Simulation summary

According to HSE06+D3, RuBi4Br2 in I4/m has a volume of 32 Å³ per atom.

At the r2SCAN level, pyrochlore La2O7Sn2 (-3% uniaxial strain along [110]) shows a volume of 14 Å³ per atom.

At the PBEsol level, AlC2TaW2 in P63/mmc shows a volume of 12 Å³ per atom.

According to rVV10, CO2 in Pnma (at 3 GPa) has a volume of 12 Å³ per atom. As measured, CO2 (Pa-3) at ambient pressure has a volume of 14.82 Å³/atom (150 K, diffraction).

According to optPBE-vdW, Pb3S2Te in C2/m (Immm order) has a volume of 30 Å³ per atom.

According to PBEsol+SOC, rock-salt YS in Fm-3m has a volume of 20 Å³ per atom. When it is measured, the volume is 20.65 Å³/atom (diffraction).

At the PBEsol level, Al2La6O in Fm-3m shows a volume of 27 Å³ per atom.

At the PET-OMAD-S (machine-learned potential) level, AgIn4Ni3 in P4/mmm (P4/mmm order with 33% unlike pairs) shows a volume of 16 Å³ per atom.